First-principles data

[DFT-PBEsol] Li1 O4 Ti2 (Imm2, #44), substitutional molybdenum on the titanium site (Mo_Ti) (site 2 of 2), substituted fraction x = 1/10: a-axis lattice constant = 3.858 Å, b-axis lattice constant = 4.029 Å, cell parameter along the c axis = 8.837 Å, ⟨dNN⟩ (dopant site, 6-fold coordination) = 2.057 Å, relative change in volume per atom = 0.231 %
[DFT-PBEsol] cadmium telluride (I-4m2, #119), at a (001) biaxial strain of +0.75%: a-axis lattice constant = 4.628 Å, cell parameter along the c axis = 6.423 Å
[DFT (r2SCAN)] Ge1 O8 Si2 Sn1 (Pm, #6), substitutional fluorine on the oxygen site (F_O) (site 4 of 8), 6.25% F substitution: a-axis lattice constant = 4.399 Å, b-axis lattice constant = 2.896 Å, cell parameter along the c axis = 9.029 Å, ⟨dNN⟩ (dopant site, 3-fold coordination) = 2.035 Å, relative change in volume per atom = 4.077 %
[rVV10] orthorhombic tin monosulfide (Pnma, #62): a-axis lattice constant = 11.52 Å, b-axis lattice constant = 4.066 Å, cell parameter along the c axis = 4.436 Å, calculated density = 4.818 g/cm^3, average nearest-neighbor distance = 2.682 Å, mean spacing of neighbouring layers = 5.761 Å; vs experiment: a = 4.329 Å (orthorhombic, a, setting, XRD, on the paper's own axes), density 5.27 g/cm³
[DFT-PBEsol] Al3 As2 Ga2 P3 (Cm, #8): a-axis lattice constant = 12.99 Å, b-axis lattice constant = 3.922 Å, cell parameter along the c axis = 9.597 Å
[r2SCAN+rVV10] NbWSe4 (P-6m2), Sb substituting for W, 1 in 4: a-axis lattice constant = 3.475 Å, cell parameter along the c axis = 12.84 Å, ⟨dNN⟩ (dopant site, 6-fold coordination) = 2.702 Å, relative change in volume per atom = 4.461 %
[DFT (r2SCAN)] YAuSn (P63mc), Cd substituting for Au, 8.33% Cd: a-axis lattice constant = 4.691 Å, cell parameter along the c axis = 7.453 Å, ⟨dNN⟩ (dopant site, 7-fold coordination) = 2.992 Å, relative change in volume per atom = 0.517 %
[DFT-PBEsol] indium antimonide (P3m1, #156), substitutional lead on the indium site (Pb_In), substituted fraction x = 1/18: a-axis lattice constant = 4.629 Å, cell parameter along the c axis = 7.557 Å, ⟨dNN⟩ (dopant site, 4-fold coordination) = 2.950 Å, relative change in volume per atom = 0.951 %